Simulation summary

formula	symmetry	case	theory	result	expt.
Co-åkermanite (CoCa2Si2O7)	-	transition: Néel	HSE06 fit to orders, Monte Carlo	Néel temperature by the fit to orders in HSE06 6 K	Néel temperature = 6 K
Ti3P	P42/n	-	r²SCAN	formation energy -0.9 eV/atom	-
CdMg2O3	P-3m1	-	HSE	calculated least direct gap 3.81 eV	-
Heusler Rh2MnSn	Fm-3m	(111) surface	r²SCAN	surface energy 1.8 J/m2	-
AgYTe2	P-421m	-	r²SCAN	density 6.27 g/cm³; energy above competing phases 5 meV/atom; cohesive energy 3.98 eV/atom	density = 6.45 g/cm³ (tetragonal, AgGdTe2 type, X-ray)
Cr2VTe4	C2/m	-	r2SCAN+rVV10	largest atomic moment 3.31 μB; magnetisation 0.61 T; size of the spin polarisation at Fermi level 98 %; lead of parallel spins over the best other order 12 meV per magnetic atom	-
In4AsP3	Amm2	-	DD-RSH-CAM with spin-orbit coupling	calculated band gap 1.1 eV	-
Ge3Te4	R-3m	-	rev-vdW-DF2	volume 28 Å³/atom	-
theta-alumina	-	-	GW (G0W0 from r2SCAN)	calculated band gap 8.1 eV	band gap = 7.4 eV (θ)
antiperovskite Co3MgC	Pm-3m	-	r²SCAN	density 6.62 g/cm³; energy above competing phases 53 meV/atom; cohesive energy 4.65 eV/atom; states at Fermi level 0.38 per eV per atom	-
ZnWO4	P2/c	-	derived from G0W0 from HSE06	widening of HSE06's gap by G0W0 0.45 eV	-
Be2MgSe3	Cmc21	-	r2SCAN+rVV10	formation energy -1.1 eV/atom	-